Calculated properties

[PET-OMAD-S (machine-learned potential)] low-temperature Ir₂LaSi₂: shear modulus (Hill average) = 103.0 GPa, Young's modulus (Hill average) = 252.6 GPa, elastic constant C11 = 294.5 GPa, elastic constant C12 = 124.8 GPa, elastic constant C13 = 87.33 GPa, elastic constant C33 = 221.9 GPa
[PET-OMat-S (machine-learned potential)] AgSn3 (I4/mmm): shear modulus (Hill average) = 5.12 GPa, Young's modulus (Hill average) = 14.91 GPa, elastic constant C11 = 62.08 GPa, elastic constant C12 = 54.40 GPa, elastic constant C13 = 52.01 GPa, elastic constant C33 = 58.87 GPa
[MACE-MPA-0 (machine-learned potential)] monoclinic Al₅Co (P2/m, no. 10): shear modulus (Hill average) = 34.19 GPa, Young's modulus (Hill average) = 92.37 GPa, Poisson's ratio (Hill average) = 0.351, longitudinal speed of sound in a polycrystal = 6.365 km/s, transverse speed of sound in a polycrystal = 3.052 km/s, elastic Debye temperature = 417.9 K
[GGA-PBEsol] B2AsN (P-4m2): shear modulus (Hill average) = 177.3 GPa, Young's modulus (Hill average) = 413.5 GPa, elastic constant C11 = 443.9 GPa, elastic constant C12 = 50.34 GPa, elastic constant C13 = 105.7 GPa, elastic constant C33 = 447.3 GPa
[PET-OMat-S (machine-learned potential)] rhombohedral CNTi₃ (R3m, no. 160) (remark: doubtful: the cell is unstable against strain in DFT): shear modulus (Hill average) = 79.49 GPa, Young's modulus (Hill average) = 206.3 GPa, elastic constant C11 = 370.8 GPa, elastic constant C12 = 84.69 GPa, elastic constant C13 = 77.81 GPa, elastic constant C33 = 310.4 GPa
[GGA-PBEsol] zinc-blende gallium arsenide (F4̄3m, no. 216), (001) biaxial strain, ε = -3%: shear modulus (Hill average) = 43.38 GPa, Young's modulus (Hill average) = 110.5 GPa, energy relative to the unstrained cell = 16.26 meV/atom, mean in-plane stress, positive in tension = -3.728 GPa, Poisson's ratio (Hill average) = 0.273; vs experiment: unstrained GaAs (F-43m): shear modulus 46.6 GPa, Young's modulus 123 GPa, Poisson's ratio 0.24
[GGA-PBEsol] ScAlN2 (P-4m2), +2% biaxial strain in the (001) plane: shear modulus (Hill average) = 58.39 GPa, Young's modulus (Hill average) = 156.3 GPa, elastic constant C11 = 275.4 GPa, elastic constant C12 = 73.88 GPa, elastic constant C13 = 142.1 GPa
[GGA-PBEsol] zinc-blende boron arsenide, (110) biaxial strain, ε = -1.2%: shear modulus (Hill average) = 131.7 GPa, Young's modulus (Hill average) = 307.0 GPa, energy relative to the unstrained cell = 4.586 meV/atom, mean in-plane stress, positive in tension = -4.469 GPa, Poisson's ratio (Hill average) = 0.166; vs experiment: unstrained BAs (cubic, F-43m): shear modulus 128 GPa, Young's modulus 388 GPa (single crystal), Poisson's ratio 0.22
[GGA-PBEsol] cubic AlIrRuTi (F4̄3m, no. 216): shear modulus (Hill average) = 142.8 GPa, Young's modulus (Hill average) = 359.3 GPa, elastic constant C11 = 444.1 GPa, elastic constant C12 = 148.9 GPa, elastic constant C44 = 139.7 GPa, Poisson's ratio (Hill average) = 0.258
[PET-OMAD-S (machine-learned potential)] CsCl-type AuY: shear modulus (Hill average) = 34.43 GPa, Young's modulus (Hill average) = 91.50 GPa, elastic constant C11 = 129.0 GPa, elastic constant C12 = 69.13 GPa, elastic constant C44 = 37.79 GPa, Poisson's ratio (Hill average) = 0.329
[GGA-PBEsol] trigonal BaGaGeH (P3m1, no. 156): shear modulus (Hill average) = 39.00 GPa, Young's modulus (Hill average) = 92.75 GPa, elastic constant C11 = 123.3 GPa, elastic constant C12 = 23.31 GPa, elastic constant C13 = 27.48 GPa
[GGA-PBEsol] B1 strontium selenide: shear modulus (Hill average) = 29.25 GPa, Young's modulus (Hill average) = 72.27 GPa, elastic constant C11 = 106.8 GPa, elastic constant C12 = 14.82 GPa, elastic constant C44 = 21.42 GPa
[MACE-MPA-0 (machine-learned potential)] hcp Zn (P63/mmc): shear modulus (Hill average) = 22.25 GPa, Young's modulus (Hill average) = 58.82 GPa, elastic constant C11 = 130.0 GPa, elastic constant C12 = 55.46 GPa, elastic constant C13 = 44.14 GPa, elastic constant C33 = 44.21 GPa; vs experiment: shear modulus 43 GPa (hcp), Young's modulus 105 GPa (298 K), C11 165 GPa (hexagonal, single crystal, 298 K), C12 36.4 GPa (single crystal, 300 K), C13 50.1 GPa (hcp, single crystal, 298 K), C33 63.5 GPa (hexagonal, single crystal, 298 K)
[PET-MAD-S 1.6+D3(BJ) (machine-learned potential)] rhombohedral Al₂NP (R3m, no. 160): shear modulus (Hill average) = 67.86 GPa, Young's modulus (Hill average) = 172.3 GPa, elastic constant C11 = 208.3 GPa, elastic constant C12 = 61.01 GPa, elastic constant C13 = 75.61 GPa, elastic constant C33 = 298.7 GPa
[EAM (force field)] orthorhombic MoTaW₂ (Pmmm, no. 47): shear modulus (Hill average) = 121.5 GPa, Young's modulus (Hill average) = 315.7 GPa, Poisson's ratio (Hill average) = 0.299, longitudinal speed of sound in a polycrystal = 5.081 km/s, transverse speed of sound in a polycrystal = 2.718 km/s, elastic Debye temperature = 356.7 K
[PET-OMAD-S (machine-learned potential)] monoclinic Cd₃HgS₄ (Cm, no. 8): shear modulus (Hill average) = 15.72 GPa, Young's modulus (Hill average) = 43.35 GPa, highest zone-centre vibration of the computed cell = 292.3 cm⁻¹, energy of mixing from CdS and HgS in the P63mc structure = 1.966 meV/atom, Poisson's ratio (Hill average) = 0.379, longitudinal speed of sound in a polycrystal = 3.814 km/s
[PET-OMat-S (machine-learned potential)] tetragonal AlCuHf₂ (P4/mmm, no. 123): shear modulus (Hill average) = 45.04 GPa, Young's modulus (Hill average) = 119.6 GPa, elastic constant C11 = 152.8 GPa, elastic constant C12 = 97.10 GPa, elastic constant C13 = 96.96 GPa, elastic constant C33 = 152.6 GPa
[PET-OMAD-S (machine-learned potential)] B2 LuAu (Pm-3m): shear modulus (Hill average) = 34.33 GPa, Young's modulus (Hill average) = 92.06 GPa, elastic constant C11 = 138.5 GPa, elastic constant C12 = 75.14 GPa, elastic constant C44 = 36.23 GPa, Poisson's ratio (Hill average) = 0.341
[PET-OMAD-S (machine-learned potential)] rhombohedral CdHgSe₂ (R3m, no. 160): shear modulus (Hill average) = 14.58 GPa, Young's modulus (Hill average) = 39.93 GPa, elastic constant C11 = 75.74 GPa, elastic constant C12 = 41.02 GPa, elastic constant C13 = 36.07 GPa, elastic constant C33 = 79.36 GPa
[PET-MAD-S 1.6 (machine-learned potential)] hexagonal C₂NbTa (P6̄m2, no. 187): shear modulus (Hill average) = 108.4 GPa, Young's modulus (Hill average) = 283.5 GPa, elastic constant C11 = 363.0 GPa, elastic constant C12 = 258.6 GPa, elastic constant C13 = 68.54 GPa, elastic constant C33 = 700.3 GPa
[PET-MAD-S 1.6 (machine-learned potential)] tetragonal Ag₂CuIn (I4̄m2, no. 119): shear modulus (Hill average) = 17.75 GPa, Young's modulus (Hill average) = 49.97 GPa, elastic constant C11 = 95.46 GPa, elastic constant C12 = 84.31 GPa, elastic constant C13 = 88.28 GPa, elastic constant C33 = 104.6 GPa
[PET-OMAD-S (machine-learned potential)] zinc-blende aluminum antimonide, at a pressure of 6 GPa: shear modulus (Hill average) = 26.80 GPa, Young's modulus (Hill average) = 72.10 GPa, elastic constant C11 = 99.88 GPa, elastic constant C12 = 66.37 GPa, elastic constant C44 = 36.73 GPa, Poisson's ratio (Hill average) = 0.345; vs experiment: AlSb (F-43m) at ambient pressure: shear modulus 31.9 GPa, Young's modulus 83 GPa (polycrystal, 298 K), C11 87.7 GPa (single crystal, 300 K), Poisson's ratio 0.268 (isotropic average of measured elastic constants); AlSb (cubic ZnS structure, F-43m) at ambient pressure: C44 41.6 GPa; AlSb (cubic, F-43m) at ambient pressure: C12 43.4 GPa
[GGA-PBEsol] rock-salt sodium chloride: shear modulus (Hill average) = 15.63 GPa, Young's modulus (Hill average) = 39.22 GPa, elastic constant C11 = 56.95 GPa, elastic constant C12 = 11.45 GPa, elastic constant C44 = 12.12 GPa; vs experiment: shear modulus 14.5 GPa (rock salt, 300 K, Hill average of measured single-crystal elastic constants, Brillouin scattering), Young's modulus 40 GPa (polycrystal, hot forged), C11 49 GPa (rock salt), C12 12.6 GPa (single crystal), C44 12.8 GPa (halite, single crystal, 298 K)
[PET-OMAD-S (machine-learned potential)] B1 calcium oxide, at a pressure of 8 GPa: shear modulus (Hill average) = 85.93 GPa, Young's modulus (Hill average) = 215.3 GPa, elastic constant C11 = 297.1 GPa, elastic constant C12 = 69.26 GPa, elastic constant C44 = 71.05 GPa, Poisson's ratio (Hill average) = 0.253; vs experiment: CaO (Fm-3m) at ambient pressure: shear modulus 74 GPa (single crystal, 273 K), Young's modulus 181 GPa (polycrystal, 273 K), Poisson's ratio 0.23; CaO (NaCl type, Fm-3m) at ambient pressure: C11 223 GPa (single crystal, 298 K, adiabatic), C12 59 GPa (single crystal, 298 K), C44 81 GPa (single crystal, 298 K)